Benchmark for C2H5N4O3PZn (P21/c)

Volume: calculated: r2SCAN+rVV10 10.78 Å³/atom | lab: 11.30 Å³/atom (298 K, diffraction)